First-principles data

formula  space group  case  theory  remark  result  measured
ordered Ta0.5Nb0.5GeSi  No. 38  -  hybrid DFT (HSE06)  doubtful: it includes the strain energy of another functional's geometry  E_f -0.36 eV per atom  -
BaMgB2O5  No. 5  -  PBEsol+D3(BJ)  doubtful  reciprocal of the direction-averaged inverse hole effective mass 2.882 m_0  -
Ca2HgF6  No. 71  -  r²SCAN+D3(BJ)-ATM  -  average volume per atom 13.6 Å3/atom  -
quaternary Heusler MnCoNiSn  -  +1% equibiaxial strain in (001), other strain components zero  hybrid DFT (HSE06)  -  computed bandgap energy 0.00 eV  -
RuCu2  No. 164  -  DFT (r2SCAN)  -  electronic DOS in a window of about ±0.2 eV centered on the Fermi energy 0.781 states/eV per atom; mean magnitude of the group velocity on the Fermi surface 4.531 10⁵ m/s; unscreened plasma energy averaged over polarisation directions 6.864 eV; unscreened plasma energy in the basal plane 7.446 eV; ħω_p,c 5.519 eV; product of resistivity and electron mean free path, averaged over directions 6.340 10⁻¹⁶ Ω m²  -
ordered Ba0.5Sr0.5SO4  No. 148  -  PET-MAD-S 1.6+D3(BJ) (machine-learned potential)  without LO-TO splitting  highest phonon wavenumber at q = 0 (without LO–TO splitting) 1153 cm^-1  -
CoAuAg2  R3m  -  DFT-PBEsol  -  average volume per atom 15.3 Å3/atom  -
La2AgCuSi2  No. 187  -  DFT-PBEsol  -  C33 99.83 GPa; C44 48.37 GPa; unscreened plasma energy averaged over polarisation directions 2.318 eV; unscreened plasma energy in the basal plane 2.768 eV; product of resistivity and electron mean free path, averaged over directions 41.67 10⁻¹⁶ Ω m²; ab-plane ρ × λ 30.47 10⁻¹⁶ Ω m²  -
ordered SrZr0.5Ti0.5O3  No. 6  -  r²SCAN+D3(BJ)-ATM  -  computed bandgap energy 4.37 eV  -
ordered In1.5Al0.5Te3  No. 8  -  r²SCAN+D4  -  average volume per atom 33.0 Å3/atom  -
ScNiGa5  No. 123  -  hybrid DFT (HSE06)  -  E_f -0.49 eV per atom  -
Au2Ga2Se3S  Pm  -  HLE17  -  reciprocal of the direction-averaged inverse hole effective mass 0.698 m_0  -
Nb4Si3GeTe4  I-42m  -  HSE06+D3(BJ)  -  electronic DOS in a window of about ±0.4 eV centered on the Fermi energy 0.361 states/eV per atom  -
BaGa3Sn  I4mm  -  DFT-PBEsol  -  computed bandgap energy 0.00 eV  -
ordered InAs0.4Sb0.6  No. 44  (001)-plane biaxial strain: -1.5%  DFT (r2SCAN)  -  total energy per atom referenced to zero strain 3.174 meV atom⁻¹; mean biaxial stress (tension positive) -1.065 GPa  -
SrZnO2  No. 152  -  DFT (r2SCAN)  -  mass per unit volume 5.060 g/cm^3; mean NN distance 2.051 Å; unit-cell parameter a 5.681 Å; length of lattice vector c 6.516 Å; average bond length from Sr to its 4 closest atoms 2.485 Å  -
Cr3WSb8  No. 89  -  DFT-PBEsol  -  electronic DOS in a window of about ±0.4 eV centered on the Fermi energy 0.633 states/eV per atom; spin polarization near the Fermi level 23.33 %; largest atomic spin magnetic moment 2.892 μB  -
LaBi2O4Br  No. 123  uniaxial [100] strain of +1.6%, laterally clamped  r²SCAN+D3(BJ)-ATM  -  low-frequency dielectric constant 36.6  -
orthorhombic Cu2GeSe3  Imm2  -  BEEF-vdW  -  average volume per atom 23.0 Å3/atom  Cu2GeSe3 (Cc): volume 21.48 Å³/atom (293 K, diffraction)
ordered Rb1.25Na0.75S  No. 6  -  DFT (r2SCAN)  -  electron band mass 0.36 m_0  -
La4Ti3O12  No. 148  +2.4% equibiaxial strain in (11-20), other strain components zero  DFT-PBEsol  without LO-TO splitting  highest phonon wavenumber at q = 0 (without LO–TO splitting) 706 cm^-1  -
V4InC2As  P-6m2  -  HSE12s  -  average volume per atom 12.1 Å3/atom  -
Cd2Zn4SOTe4  C2  -  DFT-PBEsol  -  lowest Γ-point phonon frequency excluding acoustic modes (imaginary reported as negative) 36.87 cm^-1  -
ScZr2Zn6  No. 191  -  DFT (r2SCAN)  -  E_f -0.37 eV per atom  -
Lu2Ge2O7  C2/m  -  DFT-PBEsol  -  E_f -2.63 eV per atom  -
hexagonal-diamond Ge  P63/mmc  -2% uniaxial strain along [1-100]  Tersoff (force field)  without LO-TO splitting  highest phonon wavenumber at q = 0 (without LO–TO splitting) 342 cm^-1  unstrained Ge (4-layer polytype, P63/mmc): highest zone-centre phonon 299 cm⁻¹ (powder, Raman)
HfS3  No. 11  under uniaxial strain of +3% in the [100] direction  PET-OMat-S+D3(BJ) (machine-learned potential)  without LO-TO splitting  highest phonon wavenumber at q = 0 (without LO–TO splitting) 516 cm^-1  unstrained HfS3 (ZrSe3 type, P21/m): highest zone-centre phonon 525 cm⁻¹ (Bu mode, S-S pair stretch, infrared transmission)
epsilon-FeSi-type NiSi  -  under uniaxial strain of +1.2% in the [001] direction  DFT (r2SCAN)  -  average volume per atom 11.1 Å3/atom  unstrained NiSi (Pnma): volume 12.15 Å³/atom (diffraction)
K2Li2SnTe4  Fmm2  +1.2% biaxial strain in the (001) plane  DFT (r2SCAN)  -  total energy per atom referenced to zero strain 1.209 meV atom⁻¹; mean biaxial stress (tension positive) 0.491 GPa  -
YAlGe  No. 189  -  PET-OMat-S (machine-learned potential)  -  E_f -0.60 eV per atom  -
Al2NP  No. 156  (11-20)-plane biaxial strain: +0.8%  DFT (r2SCAN)  -  total energy per atom referenced to zero strain 1.463 meV atom⁻¹; mean biaxial stress (tension positive) 2.069 GPa  -
ZnIn2SnN4  No. 82  -  DFT (r2SCAN)  -  unit-cell parameter a 4.886 Å; length of lattice vector c 9.728 Å; mass per unit volume 6.718 g/cm^3; mean NN distance 2.086 Å; min. Zn–1NN distance 2.058 Å; longest Zn bond length in the first coordination shell 2.058 Å  -